formula	symmetry	case	method	remark	result	experiment
PbSnSeTe	Amm2	(010) biaxial strain, ε = +1%	HSE12s	-	theoretical smallest direct gap 0.758 eV	-
ordered PbHg2Se1.5S1.5	P1	(001) in-plane biaxial strain of +3%, no out-of-plane cell relaxation	HSE06	-	theoretical smallest direct gap 1.987 eV	-
hexagonal yttrium oxide	P-3m1	(0001) in-plane biaxial strain of +2.4%, no out-of-plane cell relaxation	HSE06	-	theoretical smallest direct gap 5.742 eV	unstrained Y2O3 (cubic, Ia-3): band gap 5.6 eV
BaTiN2	P4/nmm	-	RS-DDH	-	theoretical smallest direct gap 1.971 eV	-
Mg2HgSTe2	Imm2	-	DD-RSH-CAM	-	theoretical smallest direct gap 2.144 eV	-
gallium niobate (GaNbO4)	I-4	in the unit cell of GaVO4	HSE12	-	theoretical smallest direct gap 7.142 eV	-
InAl2NP2	Imm2	(001) biaxial strain, ε = -1.5%	HSE06	-	theoretical smallest direct gap 1.774 eV	-
LuGaAl2O6	R3m	-	HSE06	-	theoretical smallest direct gap 4.643 eV	-
SrHfIrAl	F-43m	-	r2SCAN	-	theoretical smallest direct gap 1.491 eV	-
CoPS	Pmn21	-	LDA	doubtful: the gap is so narrow that the bands may be crossed or inverted	theoretical smallest direct gap 0.926 eV	-
TiSnO4	I41/amd	in the unit cell of HfSnO4	DD-PBE0	-	theoretical smallest direct gap 4.242 eV	-
GeSiC2	P-6m2	+1% uniaxial strain along [11-20]	HSE06+D3(BJ)	-	theoretical smallest direct gap 2.303 eV; energy relative to the unstrained cell 2.004 meV/atom; uniaxial stress, positive in tension 4.612 GPa	-
Al2O3	R3m	+2.4% biaxial strain in the (10-10) plane	r2SCAN	-	theoretical smallest direct gap 4.888 eV	unstrained Al2O3 (R-3c): band gap 9.0 eV
GeClBr	Pnma	-	LDA	-	theoretical smallest direct gap 2.609 eV	-
YLi5F8	I-4m2	-	HSE06	doubtful: two programs disagree under PBEsol	theoretical smallest direct gap 10.19 eV	-
HfTi2O6	Cm	-	HSE06	-	theoretical smallest direct gap 4.044 eV	-
SrCa2O3	P-3m1	external pressure of 4 GPa	r2SCAN	-	theoretical smallest direct gap 4.166 eV	-
ordered Mg0.25Cd0.5Zn0.25Se	Pm	external pressure of 2 GPa	evGW@r2SCAN	-	theoretical smallest direct gap 2.660 eV	-
ordered Sc0.25In0.25Al0.5N	C2/m	(100) biaxial strain, ε = +1.6%	evGW@r2SCAN	-	theoretical smallest direct gap 3.968 eV	-
MgZn2SSe2	Cmc21	-	HLE17	-	theoretical smallest direct gap 3.028 eV	-
Zn3Ga2Se6	R3	+1% uniaxial strain along [0001]	PBEsol	-	theoretical smallest direct gap 1.173 eV	-
RbPN2	Fd-3m	-	DD-PBE0	-	theoretical smallest direct gap 4.983 eV	-
K2InCl5	C2	-	HSE06	-	theoretical smallest direct gap 5.129 eV	-
Rb2BaThTe4	P2/m	-	HISS	-	theoretical smallest direct gap 2.171 eV	-
BaClBr	P4/nmm	in the unit cell of SrClBr	LDA	-	theoretical smallest direct gap 4.397 eV	-
RaPbSO6	P312	-	HSE06	-	theoretical smallest direct gap 3.052 eV	-
Au2SiSe3	Cmc21	in the unit cell of Au2SiS3	DD-RSH-CAM	-	theoretical smallest direct gap 2.510 eV	-
YAlV2O8	I-4	-	TASK	-	theoretical smallest direct gap 2.837 eV	-
SrCaNBr	R-3m	in the unit cell of SrCaNI	DD-r2SCANH	-	theoretical smallest direct gap 3.743 eV	-
Sc2SbAsO6	R3m	(10-10) biaxial strain, ε = -0.8%	PBEsol	-	theoretical smallest direct gap 3.902 eV	-
CdAlAsSe	R3m	(0001) in-plane biaxial strain of -3%, no out-of-plane cell relaxation	r2SCAN	-	theoretical smallest direct gap 1.747 eV	-
zinc oxide (ZnO)	F-43m	under uniaxial strain of -2.4% in the [001] direction	GW (G₀W₀@r2SCAN)	-	theoretical smallest direct gap 2.261 eV	unstrained ZnO (zinc blende, F-43m): band gap 3.27 eV